Computed values

formula, space group, system, method, remark, theoretical VBM–CBM gap [eV], measured
VGaF3, "Pm-3m, cubic", (001) in-plane biaxial strain of -2%, PBEsol, -, 0.00, -
Al4Se4TeS, Pmm2, -, mBJ, -, 3.11, -
TiVIr6, P-6m2, at 10 GPa, r2SCAN, -, 0.00, -
C24H10F24N10Ir2, "P-1, triclinic", -, DD-r2SCANH, -, 6.44, -
AgSnBi, "P4_2/mmc, tetragonal", -, HSE12+SOC, -, 0.00, -
NiTa2Se6, "C2/m, monoclinic", external pressure of 2 GPa, HISS, -, 0.00, -
BaPbTa2Se6, "P4/mmm, tetragonal", -, PBEsol, -, 0.00, -
BaCa2InO4F, "I4/mcm, tetragonal", keeping the BaCa2GaO4F lattice, HSE06, -, 5.07, -
Sr3In2O4Te2, "R-3m, rhombohedral", external pressure of 4.5 GPa, HSE06+D3(BJ), doubtful: it relaxed to a cell whose proportions differ from the given one's by over 8%, 0.00, -
Li2NiBr5, Cm, -1.6% biaxial strain in the (010) plane, HSE06, -, 1.01, -
Sc2RuAu, "Fm-3m, cubic", -, r2SCAN, -, 0.00, -
NaLi2AcBi2, P-3m1, -, HSE12s, -, 0.63, -
C3H6N8, P-1, at 1 GPa, HSE06+D3(BJ), doubtful: the cell isn't fully relaxed, 5.28, -
Ca2PdH4, "I4/mmm, tetragonal", -, DSH, -, 0.71, -
ordered YSc0.5Al0.5N2, "C2/m, monoclinic", [010] axis strained uniaxially by -1%, LDA, doubtful: the gap is so narrow that the bands may be crossed or inverted, 0.10, -
Al2Ru, P4/mmm, -, r2SCAN, -, 0.00, "Al2Ru (Fddd): band gap = 0.3 eV (polycrystal, 95% dense, Arrhenius fit of resistivity above 500 K)"